| formula | symmetry | case | functional | result | experiment |
|---|---|---|---|---|---|
| TaMoNiAl9 | R3 | at 10 GPa | r2SCAN | unit-cell edge length a 4.757 Å; lattice parameter c 25.82 Å; crystallographic density D_x 5.693 g/cm3; ⟨d_NN⟩ 2.621 Å; smallest first-neighbour distance of tantalum 2.677 Å; maximum distance from Ta to its first-shell neighbors 2.748 Å | - |
| O | P4_12_12 | at 6 GPa | rVV10 | unit-cell edge length a 3.425 Å; lattice parameter c 8.238 Å; crystallographic density D_x 2.199 g/cm3 | O2 (solid, Pm-3n) at ambient pressure: density = 1.359 g/cm³ (solid at melting point) |
| zinc-blende CdS | F-43m | - | HSE06 | unit-cell edge length a 5.886 Å; crystallographic density D_x 4.707 g/cm3; ⟨d_NN⟩ 2.549 Å; smallest first-neighbour distance of cadmium 2.549 Å; maximum distance from Cd to its first-shell neighbors 2.549 Å | a = 5.832 Å (cubic, 300 K), density = 4.82 g/cm³ (cubic) |
| Ge2SnSiO8 | Pmmm | - | r2SCAN | unit-cell edge length a 2.916 Å; cell parameter along the b axis 6.250 Å; lattice parameter c 6.361 Å; crystallographic density D_x 6.016 g/cm3; ⟨d_NN⟩ 1.858 Å; smallest first-neighbour distance of oxygen 1.751 Å | - |
| CoPd7Pt | Imm2 | spins ferromagnetic | PBEsol | unit-cell edge length a 3.831 Å; cell parameter along the b axis 8.171 Å; lattice parameter c 8.178 Å; crystallographic density D_x 12.96 g/cm3; ⟨d_NN⟩ 2.676 Å | - |
| V6CrRu | Cmmm | at 20 GPa | r2SCAN | unit-cell edge length a 5.775 Å; cell parameter along the b axis 8.195 Å; lattice parameter c 4.052 Å; crystallographic density D_x 7.945 g/cm3; ⟨d_NN⟩ 2.476 Å; smallest first-neighbour distance of ruthenium 2.506 Å | - |
| MgTa2O6 | P42/mnm | +1.5% uniaxial strain along [110] | HSE06 | unit-cell edge length a 4.760 Å; lattice parameter c 9.145 Å; crystallographic density D_x 7.729 g/cm3; ⟨d_NN⟩ 1.987 Å; smallest first-neighbour distance of tantalum 1.962 Å; maximum distance from Ta to its first-shell neighbors 2.010 Å | unstrained MgTa2O6 (P42/mnm): a = 4.714, c = 9.204 Å (300 K, powder X-ray diffraction) |
| Cs2NaLi2Br5 | P1 | uniaxial strain ε = -1.5% along [100] | PBEsol | unit-cell edge length a 4.394 Å; cell parameter along the b axis 8.120 Å; lattice parameter c 10.09 Å; crystallographic density D_x 3.601 g/cm3; ⟨d_NN⟩ 2.818 Å; smallest first-neighbour distance of cesium 3.497 Å | - |
| POI3 | Pmn21 | +1% uniaxial strain along [001] | HSE06+D3 | unit-cell edge length a 11.77 Å; cell parameter along the b axis 6.137 Å; lattice parameter c 5.706 Å; crystallographic density D_x 3.447 g/cm3; ⟨d_NN⟩ 2.036 Å; smallest first-neighbour distance of iodine 2.411 Å | - |
| Cu2CdGeTe4 | I-4 | ε_biax = -1.5% in the (001) plane | r2SCAN | unit-cell edge length a 6.033 Å; lattice parameter c 12.48 Å; crystallographic density D_x 6.014 g/cm3; ⟨d_NN⟩ 2.601 Å; smallest first-neighbour distance of tellurium 2.555 Å; maximum distance from Te to its first-shell neighbors 2.799 Å | unstrained Cu2CdGeTe4 (tetragonal, I-42m): density = 6.05 g/cm³ |
| hexagonal ZnIn2S4 | P6_3mc | - | rev-vdW-DF2 | unit-cell edge length a 3.897 Å; lattice parameter c 24.63 Å; crystallographic density D_x 4.339 g/cm3; ⟨d_NN⟩ 2.459 Å | a = 3.85, c = 24.68 Å (polytype IIb, 300 K); ZnIn2S4 (layered hexagonal): density = 4.38 g/cm³ |
| body-centered tetragonal In | - | - | PBEsol | unit-cell edge length a 3.807 Å; lattice parameter c 3.559 Å; crystallographic density D_x 7.392 g/cm3; ⟨d_NN⟩ 3.227 Å | a = 3.251, c = 4.947 Å (body-centred tetragonal), density = 7.3 g/cm³ (face-centred tetragonal, 293 K) |
| Eu2Zn7Al | P-4m2 | uniaxial strain ε = -1% along [110] | PBEsol | unit-cell edge length a 4.157 Å; lattice parameter c 10.69 Å; crystallographic density D_x 7.089 g/cm3; ⟨d_NN⟩ 2.630 Å; smallest first-neighbour distance of aluminum 2.546 Å; maximum distance from Al to its first-shell neighbors 2.546 Å | - |
| Hf2NbGe2 | P4/mbm | - | r2SCAN | unit-cell edge length a 6.928 Å; lattice parameter c 3.753 Å; crystallographic density D_x 10.97 g/cm3; ⟨d_NN⟩ 2.637 Å | - |
| LaAuGa6 | P4/mmm | ε_biax = -1.5% in the (001) plane | r2SCAN | unit-cell edge length a 4.448 Å; lattice parameter c 7.820 Å; crystallographic density D_x 8.094 g/cm3; ⟨d_NN⟩ 2.645 Å; smallest first-neighbour distance of lanthanum 3.362 Å; maximum distance from La to its first-shell neighbors 3.371 Å | - |
| Pt2Ni3TiAl6 | Amm2 | uniaxial strain ε = +2.25% along [100] | r2SCAN | unit-cell edge length a 2.909 Å; cell parameter along the b axis 6.497 Å; lattice parameter c 17.12 Å; crystallographic density D_x 7.962 g/cm3; ⟨d_NN⟩ 2.530 Å; smallest first-neighbour distance of platinum 2.591 Å | - |
| Re3Ru | Imm2 | uniaxial strain ε = -1.2% along [001] | r2SCAN | unit-cell edge length a 2.751 Å; cell parameter along the b axis 8.816 Å; lattice parameter c 4.724 Å; crystallographic density D_x 19.12 g/cm3; ⟨d_NN⟩ 2.691 Å; smallest first-neighbour distance of rhenium 2.688 Å | - |
| In2CoNiSn2 | R3m | ε_biax = +0.8% in the (11-20) plane | r2SCAN | unit-cell edge length a 4.368 Å; lattice parameter c 21.51 Å; crystallographic density D_x 8.258 g/cm3; ⟨d_NN⟩ 2.660 Å; smallest first-neighbour distance of nickel 2.671 Å; maximum distance from Ni to its first-shell neighbors 2.713 Å | - |
| B6P5Sb | Cm | - | PBEsol | unit-cell edge length a 17.07 Å; cell parameter along the b axis 3.279 Å; lattice parameter c 5.695 Å; crystallographic density D_x 3.773 g/cm3; ⟨d_NN⟩ 1.967 Å; lattice angle β of the conventional cell 109.4 ° | - |
| Zr4N3 | Cmmm | +1.2% biaxial strain in the (001) plane | r2SCAN | unit-cell edge length a 6.556 Å; cell parameter along the b axis 9.278 Å; lattice parameter c 3.238 Å; crystallographic density D_x 6.861 g/cm3; ⟨d_NN⟩ 2.275 Å; smallest first-neighbour distance of nitrogen 2.260 Å | - |
| double perovskite Ba2ZnWO6 | - | - | PBEsol | unit-cell edge length a 8.089 Å; crystallographic density D_x 7.779 g/cm3; ⟨d_NN⟩ 2.135 Å | a = 8.118 Å (powder XRD) |
| CSe2 | P42/mnm | at 4 GPa | HSE06+D3 | unit-cell edge length a 5.010 Å; lattice parameter c 5.624 Å; crystallographic density D_x 3.998 g/cm3; ⟨d_NN⟩ 1.678 Å; smallest first-neighbour distance of selenium 1.678 Å; maximum distance from Se to its first-shell neighbors 1.678 Å | - |
| K3TaSeTe3 | R3m | uniaxial strain ε = -0.5% along [0001] | HSE06 | unit-cell edge length a 12.32 Å; lattice parameter c 7.059 Å; crystallographic density D_x 4.078 g/cm3; ⟨d_NN⟩ 2.808 Å; smallest first-neighbour distance of selenium 2.357 Å; maximum distance from Se to its first-shell neighbors 2.357 Å | - |
| BaSrCu2S2F2 | P4mm | - | PBEsol | unit-cell edge length a 3.970 Å; lattice parameter c 8.770 Å; crystallographic density D_x 5.457 g/cm3; ⟨d_NN⟩ 2.429 Å | - |
| SrBi2O6 | P-31m | - | r2SCAN | unit-cell edge length a 5.586 Å; lattice parameter c 5.368 Å; crystallographic density D_x 6.888 g/cm3; ⟨d_NN⟩ 2.168 Å; smallest first-neighbour distance of oxygen 2.118 Å; maximum distance from O to its first-shell neighbors 2.118 Å | a = 5.541, c = 5.34 Å (diffraction) |
| CoPd3 | R-3m | at 15 GPa | PBEsol | unit-cell edge length a 2.643 Å; lattice parameter c 25.52 Å; crystallographic density D_x 12.21 g/cm3; ⟨d_NN⟩ 2.550 Å; smallest first-neighbour distance of cobalt 2.519 Å; maximum distance from Co to its first-shell neighbors 2.643 Å | - |
| LaLuAl2O6 | Imm2 | - | PBEsol | unit-cell edge length a 5.282 Å; cell parameter along the b axis 7.455 Å; lattice parameter c 5.287 Å; crystallographic density D_x 7.399 g/cm3; ⟨d_NN⟩ 1.973 Å | - |
| Ta5Al | Cmmm | - | r2SCAN | unit-cell edge length a 4.523 Å; cell parameter along the b axis 13.63 Å; lattice parameter c 3.443 Å; crystallographic density D_x 14.58 g/cm3; ⟨d_NN⟩ 2.817 Å; smallest first-neighbour distance of tantalum 2.791 Å | - |
| LiAgB2S4 | I-4 | - | HSE06 | unit-cell edge length a 5.410 Å; lattice parameter c 8.414 Å; crystallographic density D_x 3.569 g/cm3; ⟨d_NN⟩ 2.074 Å; smallest first-neighbour distance of lithium 2.452 Å; maximum distance from Li to its first-shell neighbors 2.452 Å | - |
| NbMoPt6 | P4/mmm | ε_biax = -0.5% in the (001) plane | PBEsol | unit-cell edge length a 3.920 Å; lattice parameter c 7.913 Å; crystallographic density D_x 18.57 g/cm3; ⟨d_NN⟩ 2.772 Å; smallest first-neighbour distance of niobium 2.772 Å; maximum distance from Nb to its first-shell neighbors 2.782 Å | - |
| Li3VO4 | P2/c | uniaxial strain ε = -3% along [010] | HSE06 | unit-cell edge length a 5.042 Å; cell parameter along the b axis 5.638 Å; lattice parameter c 4.919 Å; crystallographic density D_x 3.425 g/cm3; ⟨d_NN⟩ 1.854 Å; smallest first-neighbour distance of vanadium 1.715 Å | - |
| ZnCdHg4S2Se4 | Cm | - | r2SCAN | unit-cell edge length a 7.337 Å; cell parameter along the b axis 12.75 Å; lattice parameter c 6.931 Å; crystallographic density D_x 6.965 g/cm3; ⟨d_NN⟩ 2.512 Å; lattice angle β of the conventional cell 90.14 ° | - |